DFT results

When Cs2LiTlCl6 (Fm-3m, cubic) ((001) plane strained biaxially by +1.5%) is calculated with PBEsol (remark: without LO-TO splitting), the highest Γ-point phonon frequency is 257 cm⁻¹.
When Rb2WOCl5 (I4mm) is calculated with MACE-MPA-0 (machine-learned potential) (remark: without LO-TO splitting), the highest Γ-point phonon frequency is 855 cm⁻¹.
We ran PET-MAD-S 1.6 (machine-learned potential) on CuO (P42/mmc) (+4.5% biaxial strain in the (100) plane) (remark: without LO-TO splitting) and found that its highest Γ-point phonon frequency is 470 cm⁻¹. In the lab, unstrained CuO (monoclinic (tenorite), C2/c) shows a highest zone-centre phonon of 625 cm⁻¹ (powder, 300 K, Raman spectroscopy).
When copper germanium telluride (Imm2, orthorhombic) is calculated with LDA (remark: without LO-TO splitting), the highest Γ-point phonon frequency is 218 cm⁻¹.